First-principles data

At the DFT (PBE) level, CuPt-ordered GaAlAs2 (R3m) (at 1 GPa) shows an average volume per atom of 23.3 Å3/atom.

According to PET-MAD-S 1.6 (machine-learned potential), Al4ZrC4 (P-3m1) has an average volume per atom of 11.8 Å3/atom.

At the MACE-MPA-0 (machine-learned potential) level, V3PtZn8 (P4/mmm) (remark: not the ground state) shows an average volume per atom of 14.3 Å3/atom.

At the PET-OMat-S (machine-learned potential) level, ordered Sc0.5In0.5N (R-3m) (ε_biax = -0.8% in the (0001) plane) shows an average volume per atom of 12.1 Å3/atom.

Measurements on unstrained SiO2 (P6222) find a volume of 13.23 Å³/atom (diffraction). At the non-SCC DFTB (tight binding) level, SiO2 (P6422) (-0.75% uniaxial strain along [1-100]) shows an average volume per atom of 13.0 Å3/atom.

Experimentally, TaN (P-6m2) has a volume of 10.78 Å³/atom (diffraction). According to SevenNet-l3i5 (machine-learned potential), θ-TaN has an average volume per atom of 11.0 Å3/atom.

At the DFT (PBEsol) level, ordered Ga0.25Sc0.75N (P-6m2) shows an average volume per atom of 12.7 Å3/atom.

According to r2SCAN meta-GGA, Fe2Co3Ag3 (P4mm) has an average volume per atom of 13.8 Å3/atom.